Simulation summary

compound; space group; system; theory; result; observed
rhombohedral AlInO3; R3c; -; DFT (PBEsol); static dielectric constant κ 13.4; -
MgZnO2; R3m; -2.25% biaxial strain in the (10-10) plane; HSE06@PBE; calculated electronic band gap 3.46 eV; MgZnO2 (alloy, P63mc): band gap 4.5 eV (film)